DFT results

[r2SCAN] D0c Pt3Al, Nb substituting for Al, 25% Nb (remark: doubtful: the cell's symmetry or starting geometry may have kept it from a lower structure): density of states within about 0.4 eV of the Fermi level = 0.468 states/eV per atom
[r2SCANh] triclinic ScInF4 [P-1, No. 2], Ti substituting for Sc, 1 in 6: computed widest gap near the Fermi level = 2.634 eV, computed gap between filled and empty levels = 2.634 eV, net spin moment of the cell = 1 μB, largest spin moment on one atom = 0.909 μB
[LDA] orthorhombic SrCaRhAgN [Pmmm, No. 47]: computed band gap = 0.00 eV
[SevenNet-0 (machine-learned potential)] rhombohedral CsOsF6 [R-3m, No. 166]: volume = 19.5 Å³/atom
[r2SCAN+rVV10] rhombohedral Li2AgInCl6 [R3, No. 146], Hg substituting for In, 1 in 4 (remark: doubtful: it includes the strain energy of another functional's geometry): substitution energy = 3.32 eV
[r2SCAN] tetragonal Sc2ZrIn(100) surface [I4/mmm, No. 139], 13.1 Å film: mean distance to the nearest neighbour = 3.076 Å, distance between the film's outermost nuclei = 10.99 Å, shortest distance between two atoms = 3.015 Å
[r2SCAN+rVV10] orthorhombic FrRbMnF5 [Pmmm, No. 47], Ge substituting for Mn, 1 in 4: net spin moment of the cell = 4.999 μB, largest spin moment on one atom = 4.312 μB
[HSE06] cubic Cs2CeI6(111) surface [Fm-3m, No. 225], 13.6 Å film: electron affinity = 4.46 eV
[MACE-MPA-0 (machine-learned potential)] tetragonal Pd4NiCu3 [P4/mmm, No. 123], neutral Cu-on-Pd antisite defect, 32-atom cell, from the pure elements: formation energy = 0.14 eV
[r2SCAN+SOC] tetragonal YZnIn6 [P4/mmm, No. 123], Al substituting for In (site 1 of 2), 1 in 24 (remark: doubtful: it includes the strain energy of another functional's geometry): substitution energy = 0.37 eV
[HSE06] monoclinic Hg2Zn2S3Se [Cm, No. 8]: bulk modulus = 63 GPa
[PBEsol] monoclinic Co3AgCu2 [Cm, No. 8]: lattice constant a = 13.27 Å, lattice constant b = 2.566 Å, lattice constant c = 4.417 Å
[PBEsol] Pu5Os3 [C2/c]: density of states within about 0.4 eV of the Fermi level = 2.882 states/eV per atom, spin polarisation near the Fermi level = 76.85 %, largest spin moment on one atom = 4.498 μB
[mBEEF] V2Mo2C3 [C2/m], (001) surface, 15.2 Å film: density of states within about 0.2 eV of the Fermi level = 0.567 states/eV per atom
[rVV10] monoclinic Zr4SnSe10 [C2/m, No. 12], nanosheet, 2 layers: ionization potential = 5.86 eV
[r2SCAN] gupeiite (Fe3Si) (remark: doubtful): elastic constant C44 = 133.5 GPa, Poisson's ratio (Hill average) = 0.365, longitudinal speed of sound in a polycrystal = 5.861 km/s, transverse speed of sound in a polycrystal = 2.702 km/s, elastic Debye temperature = 406.2 K [experiment: C44 135 GPa (single crystal, 293 K, ultrasonic), Debye temperature 501 K (from elastic constants at 0 K)]
[r2SCAN] tetragonal ordered Mn3Ge0.5Si0.5 [P4/mmm, No. 123], neutral Si-on-Mn antisite defect (next to 8 Mn and 4 Si), 32-atom cell (remark: doubtful: the cells may be in different spin or electronic states, so their differences needn't come from the stated change): density of states within about 0.4 eV of the Fermi level = 0.622 states/eV per atom, spin polarisation near the Fermi level = -35.52 %, net spin moment of the cell = 60.3 μB, largest spin moment on one atom = 3.509 μB
[HSE06] CuAg2O [C2/m]: computed band gap = 0.00 eV
[PET-OMat-S (machine-learned potential)] tetragonal Au2Zn2In [I4/mmm, No. 139]: volume = 19.2 Å³/atom
[PBEsol] SnSiGe2 [Pmc21], In substituting for Sn (site 2 of 2), 1 in 8: computed gap between filled and empty levels = 0.000 eV
[rev-vdW-DF2] hexagonal NbAu2(11-20) surface [P6/mmm, No. 191], 11.6 Å film: density of states within about 0.2 eV of the Fermi level = 0.902 states/eV per atom
[AM05] tetragonal Co3CuAl2 [P4mm, No. 99], neutral Al vacancy (next to 4 Al, 6 Co and 4 Cu), 24-atom cell (remark: doubtful): net spin moment of the cell = 10.08 μB
[TASK] monoclinic Pb2HgS2I2 [C2/m, No. 12], neutral Pb vacancy, 35-atom cell: net spin moment of the cell = 1.954 μB, largest spin moment on one atom = 0.320 μB
[HSE06@PBE] Sn2S3Se [Cm], sheet, 1 layer (remark: doubtful): ionization potential = 6.96 eV